DFT results

With vdW-DF2, we obtain for RhCeAs (space group Pnma) a V/N of 23 Å³ per atom. In experiments on it, the volume is 19.92 Å³/atom (diffraction).

Calculations on alpha-Nb$_2$C (space group Pnma) with HSE06+D3 yield an E$_f$ of -0.7 eV/atom. As measured, Nb2C (phase not stated) has a formation enthalpy of -45.4 kcal/mol, or -0.656 eV/atom (298 K).

Calculations on H$_4$B$_2$O$_4$ (space group P2$_1$/c) with revTPSS (remark: it relaxed far from the starting structure) yield a V/N of 13 Å³ per atom. Experimentally, H4B2O4 (P21/c) has a volume of 8.98 Å³/atom (273 K, diffraction).

With SCAN, we obtain for Sr$_2$Si$_5$N$_8$ (space group Pmn2$_1$) an E$_f$ of -1.4 eV/atom.

With revTPSS, we obtain for pyrite-type SiP$_2$ an E$_f$ of -0.2 eV/atom.

Calculations on schreibersite (Fe$_3$P) with r2SCANh yield an E$_f$ of -0.2 eV/atom. Measurements on it find a formation enthalpy of -40 kcal/mol, or -0.434 eV/atom (298 K).

Calculations on aragonite CaCO$_3$ with revPBE+D3 yield a high-frequency relative permittivity of 2.87. Measurements on CaCO3 (R-3c) find an electronic permittivity of 2.63 (in the basal plane, infrared reflectance).

With PBEsol, we obtain for ordered In$_{0.5}$Al$_{0.5}$P (space group I-42d) a V/N of 23 Å³ per atom.

With PBEsol, we obtain for NaV2O4 (space group C2/c) a V spin moment of 0.61 μ_B.

With r2SCAN+rVV10, we obtain for wurtzite BeO (space group P6$_3$mc) an elastic stiffness c33 of 506 GPa, an elastic stiffness c44 of 149 GPa and an elastic stiffness c66 of 169 GPa. Experiment gives it a C33 of 492 GPa (bromellite), a C44 of 148 GPa (bromellite) and a C66 of 167 GPa (hexagonal).

With RPBE, we obtain for Fe2SiO4 (space group Pnma) a Fe spin moment of 3.37 μ_B. As measured, it has an ordered moment of 4 μB (for Fe, 4.2 K, Fe II site).

With OFR2, we obtain for GaFeCo$_2$ (space group Fm-3m) a Co spin moment of 1.24 μ_B and a Fe spin moment of 2.79 μ_B.

With HSEsol, we obtain for ZnNd$_2$BaO$_5$ (space group I4/mcm) an E$_f$ of -3.0 eV/atom.

With rev-vdW-DF2, we obtain for CsCl-type CsAu (space group Pm-3m) an E$_f$ of -0.4 eV/atom.

With HSE06, we obtain for B2 IrAl (space group Pm-3m) a V/N of 13 Å³ per atom.

Calculations on defect chalcopyrite ZnGa2S4 (space group I-4) with r2SCANh yield a unit-cell edge length a of 5.311 angstrom and a cell parameter along the c axis of 10.385 angstrom. Measurements on ZnGa2S4 (I-4) find a = 5.274, c = 10.44 Å (defect chalcopyrite, 298 K, structure assignment uncertain).

With HSE06, we obtain for KAg2SbS4 (space group I-42m) (on the r2SCAN+rVV10 structure) a computed VBM–CBM gap of 1.3 eV.

With B3LYP, we obtain for C14 Laves phase Fe$_2$Nb (space group P6$_3$/mmc) a Nb spin moment of 0.50 μ_B and a Fe spin moment of 2.93 μ_B.

Calculations on pyrochlore Re$_2$Cd$_2$O$_7$ with BLYP yield an E$_f$ of -1.5 eV/atom.

With PET-OMATPES (a learned potential that was trained on r2SCAN), at its own relaxed structure and not DFT's, we obtain for LaIr2 (space group Fd-3m) an E$_f$ of -0.8 eV/atom.

With r2SCAN, we obtain for NaCl-type SrSe a computed smallest valence-to-conduction band separation at the same k-point of 3.25 eV. As measured, SrSe (Fm-3m) has a smallest direct gap of 4.47 eV (NaCl structure, 2 K, at X).

With r2SCAN+rVV10, we obtain for SiP$_2$O$_7$ (space group Pa-3) a top Γ-point phonon frequency ν$_{max}$ with the long-range dipole-dipole (LO-TO) correction of 1364 cm-1.

Calculations on Ni (space group Fm-3m) with rVV10 yield a V/N of 11 Å³ per atom. Experimentally, Ni (Fm-3m) has a volume of 10.94 Å³/atom (293 K, diffraction).

Calculations on rocksalt ThS with LAK yield a unit-cell edge length a of 5.791 angstrom. As measured, it has a = 5.682 Å (face-centred cubic).

Calculations on Li2B4O7 (space group I41cd) with PBE yield a polycrystalline shear modulus G of 41.2 GPa, an isotropic modulus of elasticity E of 91.9 GPa, an aggregate Poisson's ratio of 0.115, an elastic stiffness c11 of 120 GPa, an elastic stiffness c12 of 9.0 GPa and an elastic stiffness c13 of 24.7 GPa. Measurements on Li2B4O7 (I41cd) find a C11 of 135 GPa (tetragonal (4mm), single crystal), a C12 of 8.9 GPa (single crystal, 298 K, plate resonance) and a C13 of 33.5 GPa (tetragonal (4mm), single crystal).

With vdW-DF3-opt2, we obtain for PbFeO$_4$B (space group Pnma) an E$_f$ of -1.8 eV/atom.

Calculations on orthorhombic Ba$_2$SiO$_4$ (on the r2SCAN structure) with G0W0@r2SCAN yield a computed smallest valence-to-conduction band separation at the same k-point of 7.47 eV.

With LDA, we obtain for AlO$_2$H (space group Pmn2$_1$) a unit-cell edge length a of 2.812 angstrom, a unit-cell edge length b of 4.144 angstrom and a cell parameter along the c axis of 4.655 angstrom. Measurements on AlO2H (Pmn21) find a = 2.83 Å (single crystal, 295 K, single-crystal X-ray diffraction, on the paper's own axes).

With HSE06, we obtain for zincblende BeSe an E$_f$ of -0.9 eV/atom.

Calculations on β-MoAg$_2$O$_4$ with r2SCANh (remark: the highest polar mode's) yield a TO phonon frequency at Γ of 799 cm-1.

With r2SCANh, we obtain for Nb$_2$Mg$_4$O$_9$ (space group P-3c1) a computed smallest valence-to-conduction band separation at the same k-point of 5.08 eV.

Calculations on ZrBa$_2$S$_4$ (space group I4/mmm) with r2SCANh yield a V/N of 28 Å³ per atom.